Calculated properties

Formula  Space group  Method  Remark  Result  expt.
Co3AuSb12  No. 148  r2SCAN+rVV10  the magnetic order is undecided  highest magnetic moment on any atom 0.39 Bohr magnetons; volume magnetization μ0M 0.03 T; absolute value of the spin polarization at EF 9 %; energy gain of the FM state over the most stable alternative spin configuration 3 meV per magnetic atom  -
Ru2CrGe  No. 225  r2SCAN  -  highest magnetic moment on any atom 2.33 Bohr magnetons; volume magnetization μ0M 0.00 T; energy gain of the FM state over the most stable alternative spin configuration -62 meV per magnetic atom  ordered moment 1.45 μB (powder, for Cr, 5 K, neutron diffraction)